| compound | space group | case | expt. | method | remark | result |
|---|---|---|---|---|---|---|
| RaF2 | Fm-3m | - | - | r2SCAN+rVV10 | - | bulk modulus 59 GPa |
| hexagonal Nb₂FeAl₃ intermetallic | #194 | - | - | r2SCAN | - | shear modulus of elasticity 110 GPa; modulus of elasticity in tension 268 GPa |
| trigonal AlSiCN | #156 | - | - | the Wannier-Mott model (on r2SCAN's masses and permittivity) | by the Wannier-Mott model | calculated binding energy of the exciton associated with the optical gap 0.11 eV |
| orthorhombic Bi₂TiO₅ (bismuth titanium oxide) | #36 | - | - | HSE06 | - | calculated band gap 3.88 eV |
| monoclinic LiMoP₂O₇ | #4 | - | - | r2SCAN+U | - | ΔEf -2.46 eV per atom |
| spinel cobalt chromite | - | - | band gap 2.5 eV (single crystal, 10 K, optical conductivity onset from reflectivity) | r2SCANh | - | Eg (r2SCANh) 3.16 eV; r²SCANh direct–fundamental gap difference 0.02 eV |
| tetragonal YAg₄Al₂ intermetallic | #139 | - | - | derived from r2SCAN and from the RPA on the volume (on r2SCAN's orbitals) | - | contraction due to the RPA correction 0.7 % |
| tetragonal Ba₃Sc₂O₅Cl₂ | #139 | - | - | r2SCAN | - | V/N 18.2 Å3/atom |
| rhombohedral germanium telluride | - | - | GeTe (Fm-3m): volume 26.81 Å³/atom (diffraction) | r2SCAN+rVV10 | - | V/N 27.2 Å3/atom |
| rhombohedral Cu₄MnSe₄ (copper manganese selenide) | #166 | - | - | r2SCAN | - | ΔEf -0.29 eV per atom |
| CaNi4As3 | Pnma | - | - | r2SCAN | - | ΔEf -0.54 eV per atom |
| orthorhombic SrCa₃Pt intermetallic | #65 | - | - | r2SCAN | - | magnetization M 0.00 μB per atom |
| trigonal MnPt₂Se₆ (manganese platinum selenide) | #162 | - | - | HSE06 | - | calculated band gap 0.45 eV |
| monoclinic sodium cuprate(III) | #12 | - | - | r2SCAN | - | ΔEf -1.17 eV per atom |
| orthorhombic SrPdSb (strontium palladium antimonide) | #62 | - | - | r2SCAN+rVV10 | - | magnetization M 0.00 μB per atom |
| cubic Cd₄TeSe₃ | #215 | - | - | r2SCAN+rVV10 | - | bulk modulus 51 GPa |
| MnAl2Si | P63/mmc | - | - | r2SCAN | - | maximum magnetic moment on an individual atom 0.81 μ_B; saturation magnetisation μ_0M_s 0.00 T; modulus of the electron spin polarization P(EF) 0.00 %; min(E_non-FM) − EFM -12 meV per magnetic atom |
| triclinic CaGe₂O₅ | - | - | - | r2SCAN | - | ΔEf -2.28 eV per atom |
| Zr2Ni2In | P4/mbm | - | - | r2SCAN | - | crystal density 8.04 g cm⁻³; formation energy with respect to competing phases -65 meV atom⁻¹; cohesion energy 5.16 eV per atom; N(EF) 0.56 per eV per atom |
| tetragonal CoAl₅ intermetallic | #140 | - | - | r2SCAN | - | calculated band gap 0.00 eV |
| chalcopyrite BeSiP₂ | - | light: lamp, lifetime: 1, gap: HSE06, bands: semilocal | - | AMSET (on r2SCAN's bands) | - | μn in the cell 938.2 cm2/V·s; hole mobility in the cell 443.1 cm2/V·s |
| Pd4InSi | Pnma | (210) surface | - | PBEsol | - | γ_surf 1.46 J m⁻² |
| (110)-oriented chalcopyrite zinc germanium phosphide surface | - | - | - | r2SCAN | - | γ_surf 0.89 J m⁻² |
| monoclinic Ge₂SeS | #11 | - | - | r2SCAN+rVV10 | - | shear modulus of elasticity 22 GPa; modulus of elasticity in tension 52 GPa |
| tetragonal LiAl₅S₈ (lithium aluminum sulfide) | #111 | - | - | AFQMC on cohesion (with the RPA's size correction) | - | auxiliary-field QMC cohesive energy E_coh 4.47 eV per atom; fraction of the cohesive energy due to electron correlation 32.2 % |
| FeCoBe2 | P4/mmm | - | - | r2SCAN | - | bulk modulus 168 GPa |
| triclinic HZO | #2 | - | - | r2SCAN+rVV10 | - | bulk modulus 182 GPa |
| hexagonal Mg₂In intermetallic | #189 | (30-32) slab | - | r2SCAN | - | work function 3.77 eV |
| tetragonal RbIn₄ intermetallic | #139 | (112) slab | - | r2SCAN | - | work function 3.43 eV |
| tetragonal Nb₇V intermetallic | #139 | - | - | r2SCAN | - | ΔEf 0.02 eV per atom |
| TlMnF4 | C2/c | - | - | r2SCAN+U | - | ΔEf -2.57 eV per atom |
| Ba3Mn2RuO9 | C2/m | - | - | r2SCAN+U | - | magnetization M 0.00 μB per atom |